Calculated properties

ordered K0.5Li0.5AlS2 in P21, monoclinic
functional: r2SCAN+rVV10
volume: 22.8 Å^3/atom

K4Au3I in R-3m, rhombohedral
functional: DFT-r2SCAN
net spin moment: 0.00 Bohr magnetons per atom

Cr2V3Se6 in P-31m, trigonal
functional: DFT-r2SCAN
density: 5.83 g/cm^3
energy relative to competing phases: 45 meV/atom
atomization energy per atom: 4.21 eV atom⁻¹

germanium monoarsenide in P3m1, trigonal
functional: DFT-HSE06
computed VBM–CBM gap: 0.00 eV
expt.: GeAs (monoclinic layered, C2/m): band gap 0.8 eV (single crystal, 77 K, scanning tunnelling spectroscopy)